formula	space group	system	experimental value	theory	result
tetragonal MgGaAlSe<sub>4</sub>	I-4	pressurized to 1 GPa	-	AM05	computed direct band gap 2.356 eV
NiSi2	Fm-3m	-	volume 13.17 Å³/atom (diffraction)	r2SCAN meta-GGA	V/N 13.0 A^3/atom